Simulation summary

| formula | symmetry | case | functional | remark | result | experiment |
|---|---|---|---|---|---|---|
| CdZnS2 | P63mc | +2% biaxial strain in the (10-10) plane, other dimensions held | PBE0@PBE | - | calculated lowest direct bandgap 2.981 eV | - |
| LuAuGe | P63mc | +1.5% uniaxial strain along [11-20], other dimensions held | AM05 | doubtful | near-Fermi-level density of states (DOS, window half-width ≈ 0.2 eV) 0.146 states/eV per atom | - |
| TaLaCd2N4 | I-4m2, no. 119 | at p = 3 GPa | GGA-PBE | - | near-Fermi-level density of states (DOS, window half-width ≈ 0.2 eV) 0.061 states/eV per atom | - |
| ZrLa2BaO6 | P2_1/c, no. 14 | under uniaxial strain of -2% in the [010] direction | GGA-PBEsol | - | distance from O to its farthest first-shell neighbor 2.549 Å; mean lateral strain ε_lat 0.986 % | - |
| ReCr3 | P4/mmm, no. 123 | - | GGA-PBEsol | - | near-Fermi-level density of states (DOS, window half-width ≈ 0.2 eV) 1.051 states/eV per atom; average Fermi velocity 3.510 10⁵ m/s | - |
| Sn2AuCo2Cu | P-3m1, no. 164 | - | GGA-PBE | - | E_form 0.11 eV atom⁻¹ | - |
| hexagonal Li3P | P63/mmc | +0.5% biaxial strain in the (11-20) plane | GW (G0W0 from PBE) | - | calculated bandgap energy 1.50 eV | - |
| PbSiGe2 | P-4m2, no. 115 | - | rev-vdW-DF2 | - | V/N 27.0 Å³ per atom | - |
| CrMo2 | P-3m1, no. 164 | - | GGA-PBEsol | doubtful | average Fermi velocity 5.023 10⁵ m/s | - |
| MgCd2HgSe4 | Amm2 | - | PET-MAD-S 1.6 (machine-learned potential) | - | E_form -0.81 eV atom⁻¹ | - |
| NbScBa2O6 | Fm-3m, no. 225 | lattice parameters set to Ba2YNbO6 values | GGA-PBE | - | lowest ω_opt(Γ) (< 0 if imaginary) -71.03 cm⁻¹; direction-averaged optical dielectric constant 5.204; long-wavelength refractive index n∞ averaged over polarisation directions 2.281; birefringence Δn (ne − no) 0.000 | - |
| LiNbMoO6 | R3 | - | GGA-PBE | doubtful | mh* (harmonic average over directions) 4.938 m_0 | - |
| GeSiO4 | F-43m, no. 216 | - | PET-OMat-S (machine-learned potential) | - | V/N 19.2 Å³ per atom | - |
| SnSi6C7 | R3m, no. 160 | uniaxial ε_[0001] = -2.25%, ε⊥ = 0 | GGA-PBEsol | - | calculated bandgap energy 0.42 eV | - |
| wurtzite InAs | P63mc | - | GFN1-xTB (tight binding) | - | V/N 28.1 Å³ per atom | InAs (F-43m): volume 27.79 Å³/atom (diffraction) |
| FeMn | Pm-3m, no. 221 | under uniaxial strain of +3% in the [111] direction | GGA-PBEsol | - | near-Fermi-level density of states (DOS, window half-width ≈ 0.2 eV) 1.158 states/eV per atom; average Fermi velocity 3.056 10⁵ m/s; spin polarization near EF 49.58 %; highest spin magnetic moment among all atomic sites 1.655 μ_B; energy difference ΔE with respect to the unstrained lattice 11.26 meV/atom; uniaxial normal stress (compression negative) 11.13 GPa | - |
| ScCd3C | Pm-3m | on the lattice of ScAg3C | PET-OMat-S (machine-learned potential) | - | compression modulus 145 GPa | - |
| GeSnO2 | Pmm2, no. 25 | - | HSE06@PBE | - | calculated bandgap energy 1.19 eV | - |
| Ge2S2TeSe | - | sheet, -1.6% biaxial strain in its plane | DFT-LDA | - | mean nearest-neighbor separation 2.442 Å; height difference Δz between the highest and lowest atoms 3.321 Å; shortest Ge–neighbor distance in the first coordination shell 2.338 Å; distance from Ge to its farthest first-shell neighbor 2.729 Å | - |
| V2LuYO8 | I-4m2, no. 119 | biaxially strained by +3% in the (001) plane, cell otherwise fixed | revPBE | - | calculated bandgap energy 2.91 eV | - |
| Mn3Mo3C | Fd-3m, no. 227 | - | GGA-PBE | - | E_form -0.09 eV atom⁻¹ | - |
| Al3InO6 | R3, no. 146 | - | r²SCAN | - | mh* (harmonic average over directions) 2.065 m_0 | - |
| Cd6Se5Te | Cm, no. 8 | biaxially strained by +2.25% in the (010) plane, cell otherwise fixed | MACE-MPA-0 (machine-learned potential) | - | energy difference ΔE with respect to the unstrained lattice 8.220 meV/atom; half-trace of the in-plane stress tensor (compression negative) 1.791 GPa | - |
| Y2InGaO6 | R3 | on the lattice of Sc2InGaO6 | GGA-PBEsol | - | mean nearest-neighbor separation 1.992 Å; ⟨dNN⟩ (Y site, 6-fold coordination) 2.186 Å | - |